Simulation summary

Within GGA-PBEsol, NbCrSi3C5 (P3m1) is found to have a net moment of 0.1 μB/atom.
Au5NiBi (P4/mmm) was studied in PET-OMat-S (machine-learned potential), where its lowest optical phonon at the zone centre (negative if imaginary) equals 40.35 cm⁻¹.
PtNi₂Ti (P4/mmm, tetragonal) (under biaxial strain of -3% in the (001) plane) was studied in N12, where its volume equals 12 Å³/atom.
Within TASK, CdSnO3 (R-3) (R-3 order with 62% unlike pairs) is found to have a computed band gap of 0.7 eV. Experimentally, CdSnO3 (Pnma) has a band gap of 3.0 eV (powder).
Within PET-MAD-S 1.6 (machine-learned potential), AlAuZr (Pnma, orthorhombic) is found to have a shear modulus (Hill average) of 59.96 GPa, a Young's modulus (Hill average) of 156.1 GPa, a Poisson's ratio (Hill average) of 0.302, a longitudinal speed of sound in a polycrystal of 4.711 km/s, a transverse speed of sound in a polycrystal of 2.510 km/s and an elastic Debye temperature of 316.6 K.
Within SevenNet-l3i5 (machine-learned potential), ordered Zr₀.₇₅Ti₀.₂₅As (P3m1, trigonal) is found to have an elastic constant C44 of 83.78 GPa, a Poisson's ratio (Hill average) of 0.308, a longitudinal speed of sound in a polycrystal of 5.267 km/s, a transverse speed of sound in a polycrystal of 2.772 km/s and an elastic Debye temperature of 340.2 K.
Au₉MnTi₂ (P4/mmm, tetragonal) was studied in GGA-PBEsol, where its density equals 15.85 g/cm³, its lattice constant a equals 4.047 Å and its mean distance from the Ti site to its 12 nearest neighbours equals 2.877 Å.
NiCoFe₂ (P4/mmm, tetragonal) was studied in MACE-MPA-0 (machine-learned potential), where its volume equals 12 Å³/atom.
Within HISS, Cu₃Ni₄ (I4/mmm, tetragonal) (under biaxial strain of +1.5% in the (001) plane) is found to have a computed band gap of 0.0 eV.
FeRb₂Se₂O₆ (R3̄m, rhombohedral) (at the lattice parameters of K₂FeSe₂O₆) was studied in GGA-PBEsol, where its net moment equals 0.4 μB/atom.
In₃GeN (Pm3̄m, cubic) (pressurized to 12 GPa) was studied in HSE06, where its volume equals 18 Å³/atom.
Si₃CGe₂ (Imm2, orthorhombic) (pressurized to 6 GPa) was studied in GGA-PBEsol, where its volume equals 16 Å³/atom.